Calculated properties

We ran r2SCAN on tetragonal BaNi2As2 [I4/mmm] (remark: without LO-TO splitting) and found that its highest Γ-point phonon frequency is 245 1/cm. In the lab, it shows a highest zone-centre phonon of 235.2 cm⁻¹ (tetragonal ThCr2Si2-type, single crystal, 300 K, polarised Raman scattering).
When CaYO(BO3) [Pnma] is calculated with r2SCAN (remark: without LO-TO splitting), the highest Γ-point phonon frequency is 1346 1/cm.
We ran r2SCAN+rVV10 on SrMg5Sb4 [P-3m1] (remark: without LO-TO splitting) and found that its highest Γ-point phonon frequency is 257 1/cm.
When MnWO3F2 [Cmcm] is calculated with r2SCAN+U (remark: without LO-TO splitting), the highest Γ-point phonon frequency is 986 1/cm.